Simulation summary

Crystal  Space group  Case  experiment  Method  Remark  Result
CdO  Fm-3m  (001) surface, 16.5 Å film  CdO (Fm-3m): mean surface energy = 0.5 J/m² (rough surface enthalpy from heat of dissolution of powder, heat of solution calorimetry)  DFT (PBE)  doubtful: it includes the strain energy of another functional's geometry  E_surf 0.4 J/m2
L12 AuCu3  -  -  volume = 13.08 Å³/atom (diffraction)  SevenNet-l3i5 (machine-learned potential)  -  atomic volume 13 A^3/atom
Nb1 Se2  P63/mmc, hexagonal  -  -  PET-MAD-S 1.6 (machine-learned potential)  doubtful: it includes the strain energy of another functional's geometry  formation energy -1.0 eV per atom
wurtzite MgTe  -  (10-10) surface, 15.8 Å thick  -  LAK  doubtful: it includes the strain energy of another functional's geometry  E_surf 0.4 J/m2
C14 Laves phase YRe2  -  (10-10) surface, 14.1 Å thick  -  DFT (r2SCAN)  doubtful: it includes the strain energy of another functional's geometry  E_surf 2.1 J/m2
chalcopyrite CuInTe2  -  (110) surface, 4.4 Å thick  -  PET-OMat-S (machine-learned potential)  -  E_surf 0.3 J/m2
Nb1 S8 Ta1 W2  P1, triclinic  -  -  PBE+D3(BJ)  -  lattice parameter along the a axis 3.231 Å; b-axis lattice constant 5.609 Å; c-axis length 12.39 Å
Ge2 H1 Si2  -  nanosheet  -  DFT (PBE)  -  electron affinity (EA) 3.9 eV
C2 Hf1 Ta1  P4/mmm, tetragonal  neutral carbon monovacancy (next to 2 Hf and 4 Ta), 32-atom supercell, referenced to the pure elements  -  PET-OMAD-S (machine-learned potential)  -  E_form 1.1 eV
As3 B2 In4 P3  P1, triclinic  -  -  DFT (r2SCAN)  doubtful: it includes the strain energy of another functional's geometry  formation energy -0.2 eV per atom
N1 Ta1  P63/mmc, hexagonal  (10-10) surface, 10.2 Å thick  N1 Ta1 (phase not stated): work function = 4.3 eV (film, approximate, gate metal)  AM05  -  work function Φ 3.5 eV
MgZnO2  R3m  (11-20) surface, 4.9 Å film  -  DFT (r2SCAN)  -  E_surf 1.4 J/m2